First-principles data

ordered Hf0.5Ti0.5Se2 [No. 10], ε_biax = +2% in the (100) plane, all other strains zero | rVV10 (remark: without LO-TO splitting) | highest-frequency Γ mode without LO–TO splitting: 239 cm⁻¹
CdHgSe2 [P3m1] | r2SCAN+D3(BJ) (remark: doubtful: it includes the strain energy of another functional's geometry) | ΔEf: -0.49 eV/atom
Au3V [No. 129] | MACE-MPA-0 (machine-learned potential) (remark: doubtful: it relaxed to a cell whose proportions differ from the given one's by over 8%) | mean atomic volume: 17.0 Å³ per atom
InGa2B2As5 [R3m] | PET-OMat-S (machine-learned potential) | ΔEf: 0.08 eV/atom
CuMgO2 [No. 67] | DFT (LDA) | mean atomic volume: 9.0 Å³ per atom
AuCo3Ca2 [No. 166] | DFT-HSE06 | calculated E_gap: 0.00 eV
ordered Zr0.5Ti0.5TaMo3 [No. 38], under biaxial strain of -0.5% in the (001) plane | r2SCAN+SOC | density of states within about 0.2 eV of the Fermi energy: 0.825 states/eV per atom
AuNiTi2 [No. 99], under biaxial strain of +2.4% in the (100) plane | DFT-r2SCAN | mean atomic volume: 15.4 Å³ per atom
ZnCu2Zr [No. 225] | DFT-r2SCAN | λe-ph: 0.335 | 300 K electron mean free path: 7.927 nm
CaCu2Se2 [P-3m1] | DFT-HSE06 | calculated E_gap: 1.83 eV
hexagonal MoP | DFT-HSE06 | lowest zone-center optical phonon frequency (negative if imaginary): 420.0 cm⁻¹
KClF [I4/mmm] | DD-r2SCANH+SOC | calculated E_gap: 6.74 eV
AuPtCa2P2 [No. 187], under biaxial strain of +4.5% in the (001) plane | DFT-HSE06 | density of states within about 0.2 eV of the Fermi energy: 0.152 states/eV per atom | energy relative to the unstrained structure: 33.92 meV atom⁻¹ | avg. in-plane stress (+ = tension): 5.800 GPa
1T-NbTe2 | BEEF-vdW | mean atomic volume: 28.2 Å³ per atom; vs measured: NbTe2 (C2/m): volume = 26.20 Å³/atom (diffraction)
ordered Mg0.2Zn0.8S0.8Se0.2 [No. 44] | DFT-PBEsol | electron effective mass: 0.17 m_e
ScNi4Ga [Cmmm] | r2SCAN+SOC | density of states within about 0.2 eV of the Fermi energy: 0.587 states/eV per atom
ordered In0.5Al0.5P0.25Sb0.75 [No. 115] | DFT-HSE06 | mean atomic volume: 29.7 Å³ per atom
Cu2AuPSe4 [No. 121] | vdW-DF-cx | lowest zone-center optical phonon frequency (negative if imaginary): -33.00 cm⁻¹
MgSc2Ga [P4/mmm] | DFT-r2SCAN (remark: doubtful) | ρ(300 K): 35.2 micro-ohm cm
ZrCdNa2O4 [No. 82] | DFT-PBEsol | GH: 18.37 GPa | modulus of elasticity (Hill average): 50.01 GPa | single-crystal elastic constant C11: 76.18 GPa | single-crystal elastic constant C12: 49.95 GPa | single-crystal elastic constant C13: 55.26 GPa
Cu6TeSe6 [No. 166] | SevenNet-l3i5 (machine-learned potential) | mean atomic volume: 21.6 Å³ per atom
Pb3NbZr2Mg6 [No. 12] | DFT-r2SCAN | density of states within about 0.4 eV of the Fermi energy: 0.492 states/eV per atom
Mg3Zn3Se5Te [No. 156] | DFT-r2SCAN | ΔEf: -1.05 eV/atom
Ra2AsI [No. 166] | rev-vdW-DF2 (remark: doubtful) | electron effective mass: 0.45 m_e
BeCN2 [No. 119], under biaxial strain of +4.5% in the (001) plane | TM | mean atomic volume: 10.1 Å³ per atom
ordered K0.5Na0.5NbO3 [No. 160] | DFT-r2SCAN (remark: doubtful: the cell and its end members may not have kept one structure) | KNbO3–NaNbO3 mixing energy (R3m endmembers as reference): 3.034 meV atom⁻¹
Bi6Y3LuLa2 [No. 12] | WC | density of states within about 0.4 eV of the Fermi energy: 0.185 states/eV per atom
YLaO3 [No. 156], under biaxial strain of -1.5% in the (0001) plane | PET-OMat-S (machine-learned potential) | average κL at room temperature: 3.979 W m-1 K-1 | lattice thermal conductivity κ⊥ (normal to c) at room temperature: 3.955 W m-1 K-1 | c-axis phonon thermal conductivity κph at room temperature: 4.026 W m-1 K-1 | average κL at room temperature (isotopically pure): 3.979 W m-1 K-1
CsSbCl6 [R-3], -2.4% biaxial strain in the (0001) plane | DFT-PBEsol | energy relative to the unstrained structure: 1.887 meV atom⁻¹ | avg. in-plane stress (+ = tension): -0.467 GPa
ordered Ga0.5Al0.5P0.5Sb0.5 [No. 24] | M05-2X | calculated E_gap: 2.94 eV
ordered Sn0.125Ge0.125Si0.75 [No. 25] | MS2 | mean atomic volume: 22.0 Å³ per atom
SbSe2 [No. 12] | DFT (LDA) (remark: doubtful: it includes the strain energy of another functional's geometry) | ΔEf: -0.16 eV/atom